Q: What does PBEsol give for the (110) surface of Ti5Mo3 in P4/mmm (4.5 Å film)?
A: The E_surf is 2.2 J/m2.

Q: What does SG4 give for a neutral zinc vacancy (V_Zn) (site 3 of 3) in La₂CuZn₄Al₃ in P4̄m2 (30-atom host supercell)?
A: The D(E) averaged from about 0.4 eV below to about 0.4 eV above E_F is 0.539 states/eV per atom.

Task: estimate the HSE06 result for a magnesium substitutional on titanium (Mg_Ti) (8-fold site) in Ti₅NiSb₃ in P6₃/mcm (1 out of 20).
Answer: ΔE_sub 1.5 eV

Q: What does r2SCAN give for an IrPd₂Zn₅(100) slab in I4/mmm (7.8 Å thick film) (remark: doubtful)?
A: The D(E) averaged from about 0.2 eV below to about 0.2 eV above E_F is 0.416 states/eV per atom.

Q: What does r2SCAN give for HfTiGe2O8 in P2?
A: The unit cell dimension a is 4.555 Å, the length of lattice vector b is 5.451 Å and the c is 4.906 Å.

Task: estimate the mBEEF result for a neutral yttrium vacancy (V_Y) (site 1 of 2) in ordered YIn₀.₅Al₀.₅N₂ in Pm (vs. pure elements, 32 atoms/cell) (remark: doubtful: it includes the strain energy of another functional's geometry).
Answer: formation energy 9.4 eV

Task: estimate the r²SCAN+rVV10 result for a FrPbCO₃F(112̄0) slab in P6̄m2 (5.4 Å thick film).
Answer: calculated band gap 4.1 eV

Task: estimate the HISS result for a HfNi₂Si₂(100) slab in P4/nmm (5.5 Å thick film) (remark: doubtful: it includes the strain energy of another functional's geometry).
Answer: E_surf 2.4 J/m2

Q: What does PBEsol give for an ordered Cd₀.₂Hg₀.₄Zn₀.₄Te(100) slab in C2 (15.0 Å thick film)?
A: The ionization potential is 5.3 eV.

In the lab, AgAlS2 (I-42d) shows a band gap of 3.13 eV (single crystal, room-temperature gap).
Task: estimate the RS-DDH result for chalcopyrite silver thioaluminate.
Answer: calculated maximum gap around the Fermi energy 3.447 eV and calculated ε(lowest unoccupied) − ε(highest occupied) 3.447 eV

Q: What does HSE06 give for a ZrNbNiP(010) slab in P2₁/m (3.6 Å thick film)?
A: The D(E) averaged from about 0.2 eV below to about 0.2 eV above E_F is 0.457 states/eV per atom.

Task: estimate the HSE06 result for a barium nickel tetrafluoride(010) slab in Cmc2₁ (21.6 Å thick film).
Answer: calculated band gap 5.4 eV

Q: What does HSE06 give for an ordered Hg₀.₆Zn₀.₄Te(100) slab in Imm2 (6.7 Å thick film)?
A: The calculated min. direct gap is 1.795 eV.

Q: What does PBEsol give for neutral interstitial nickel (Niᵢ) in α-K₃NiO₂ (24-atom host supercell)?
A: The calculated ε(lowest unoccupied) − ε(highest occupied) is 0.000 eV.

Q: What does HISS give for an atomically thin sheet of ordered In₀.₅Al₀.₅Cl₃ in C2 (1L)?
A: The calculated min. direct gap is 6.206 eV.

Task: estimate the r2SCAN result for Ag substituting for Mg (14-fold site) in BaMg6Sn2 in P4/mmm (1 in 24).
Answer: ΔE_sub -0.2 eV

Q: What does MACE-MPA-0 (machine-learned potential) give for Ir₅Pt in Cmmm?
A: The incompressibility is 396 GPa.

Q: What does HSE06 give for the (110) surface of CuZnBi in F-43m (4.4 Å film)?
A: The calculated band gap is 0.0 eV.

Task: estimate the PBEsol+SOC result for filled skutterudite PrRu₄As₁₂.
Answer: D(E) averaged from about 0.4 eV below to about 0.4 eV above E_F 0.680 states/eV per atom, highest spin magnetic moment among all atomic sites 1.826 μB and maximum absolute m_orb over all atomic sites 1.543 μB

Task: estimate the HSE06 result for a gallium substitutional on niobium (Ga_Nb) in A15 Nb₃In (1 out of 24) (remark: doubtful: it includes the strain energy of another functional's geometry).
Answer: ΔE_sub -0.7 eV

Task: estimate the HSE06 result for a matlockite-type gadolinium oxide chloride(100) slab (9.7 Å thick film).
Answer: highest spin magnetic moment among all atomic sites 6.850 μB

Q: What does MACE-MPA-0 (machine-learned potential) give for Y₆NiSi₂ in P6̄2m?
A: The incompressibility is 61 GPa.

Q: What does sX-LDA give for a neutral indium vacancy (V_In) (site 3 of 3) in a sheet of ordered In₀.₈₇₅Ga₀.₁₂₅Se (32-atom host supercell) (remark: doubtful)?
A: The total spin magnetic moment of the cell is 0.000 μB and the highest spin magnetic moment among all atomic sites is 0.000 μB.

Q: What does r2SCAN give for a neutral cesium vacancy (V_Cs) in Cs₂AgPbCl₆ in I4/mmm (40-atom host supercell)?
A: The D(E) averaged from about 0.4 eV below to about 0.4 eV above E_F is 0.162 states/eV per atom.